First-principles data

crystal; symmetry; theory; static dielectric constant; observed
Ga2BaSi2O8; C2/c; B3LYP; 7.9; Ga2BaSi2O8 (phase not stated): static permittivity = 7.6 (ceramic, microwave frequency)
cubic ZnKF3; -; PBE; 10.6; static permittivity = 8.6 (single crystal, infrared reflectivity at room temperature)
spinel ZnGa2O4; Fd-3m; RPBE; 12.6; static permittivity = 10.5 (microwave Hakki-Coleman resonator)
orthorhombic FeHoO3; -; RPBE; 54.5; -
ZnSe; -; BLYP; 12.0; static permittivity = 9.1 (clamped)
alpha-Al2O3; R-3c; PBE0; 10.0; static permittivity = 9.6 (α (corundum), 298 K, 99% Al2O3 ceramic)
orthorhombic GeS; Pnma; B3LYP; 9.6; static permittivity = 25.1 (along c)
cubic spinel Cr2CdO4; -; PBE+U; 11.0; -